Computed values

| Crystal | Space group | System | Theory | Remark | Result | observed |
|---|---|---|---|---|---|---|
| tetragonal MnH2 | I4/mmm | - | PBEsol | not the ground state; doubtful: differences from other cells or methods may come from unequal k-meshes, smearings or other settings | maximum site-projected spin moment 1.855 μ_B | - |
| tetragonal CoSnF6 | I4/m | FM | PBEsol | - | maximum site-projected spin moment 2.610 μ_B | - |
| Mn2CoZn | F-43m | - | optB88-vdW | not the ground state | maximum site-projected spin moment 3.224 μ_B | - |
| hexagonal U3O8 | - | - | rVV10+U | - | maximum site-projected spin moment 0.849 μ_B | - |
| rhombohedral CdCrF6 | R-3 | - | r2SCANh | - | maximum site-projected spin moment 1.742 μ_B | - |
| trigonal Eu2CN2O2 | P-3m1 | - | HSE06 | - | maximum site-projected spin moment 5.904 μ_B | - |
| double perovskite Ba2MnWO6 | - | - | LDA | not the ground state | maximum site-projected spin moment 4.156 μ_B | ordered moment 4.5 μB (cubic double perovskite, for Mn, 2 K, neutron powder diffraction) |
| tetragonal Sr2VInAl2S8 | P-42m | - | B1WC | - | maximum site-projected spin moment 1.886 μ_B | - |
| cubic ordered K0.5Rb0.5UO3 | Fm-3m | [111] axis strained uniaxially by +3% | PBEsol | - | maximum site-projected spin moment 1.055 μ_B; median optical transition energy E_med 6.379 eV; strain energy per atom 5.813 meV/atom; uniaxial tensile stress (negative in compression) 4.068 GPa | - |
| orthorhombic MgVO3 | Cmcm | -3% (010) biaxial strain, out-of-plane dimension fixed | DSH | - | maximum site-projected spin moment 1.060 μ_B; median optical transition energy E_med 13.76 eV | - |
| monoclinic KNaPuCl6 | Cm | +3% (001) biaxial strain, out-of-plane dimension fixed | HSE06 | - | maximum site-projected spin moment 4.246 μ_B | - |
| trigonal Ba2MnO3 | P-3m1 | pressure: 16 GPa | LDA+U | - | maximum site-projected spin moment 4.645 μ_B | - |
| FeIr2 | C2/m | spins parallel | TM | - | maximum site-projected spin moment 2.351 μ_B | - |
| monoclinic C14H20CuF12N2O2 | P2/c | - | r2SCAN+D3(BJ)-ATM | - | maximum site-projected spin moment 0.620 μ_B | - |
| orthorhombic Co2PdSiO4 | Fmm2 | -1.5% biaxial strain parallel to (001) | mBEEF | - | maximum site-projected spin moment 2.516 μ_B; strain energy per atom 3.257 meV/atom; mean in-plane stress σ_∥ (positive = tensile) -2.335 GPa | - |
| rhombohedral Mn2CrGeS6 | R3 | [0001] axis strained uniaxially by +1.5% | HISS | - | maximum site-projected spin moment 3.944 μ_B | - |